Simulation summary

We ran GFN1-xTB (tight binding) on AlB3N4 in Imm2, orthorhombic (under an applied pressure of 3 GPa) and found that its electron band mass is 0.75 mₑ.

When Na2Li2OSe in R3m is calculated with DFT (PBEsol), the volume is 16.5 A^3/atom.

We ran DFT (PBEsol) on MgCdNiO3 in Cmc21, orthorhombic (in the MgCdZnO3 lattice) and found that its average distance from each atom to its closest neighbor is 1.998 angstrom and its avg. NN distance at the Ni site (4 neighbors) is 1.949 angstrom.

When VW4GeSi9 in I4mm, tetragonal is calculated with DFT (PBE), the heat of formation is -0.31 eV atom⁻¹.

When InB7N8 in Cmm2 (at 4 GPa) is calculated with DFT-LDA, the calculated VBM–CBM gap is 2.29 eV.

We ran HSE06 hybrid DFT on Zr3CrN4 in C2/m, monoclinic (under an applied pressure of 10 GPa) (remark: doubtful) and found that its largest local spin magnetic moment μ_spin is 2.305 Bohr magnetons.

When orthorhombic tridymite (silicon dioxide) in C2221, orthorhombic (+2.4% biaxial strain parallel to (001)) is calculated with DFT (PBE), the volume is 16.5 A^3/atom. In the lab, unstrained SiO2 (C2221) shows a volume of 15.08 Å³/atom (diffraction).

We ran LDA+U on Sb2MnFeO6 in R3, rhombohedral (remark: not the ground state) and found that its largest local spin magnetic moment μ_spin is 3.450 Bohr magnetons.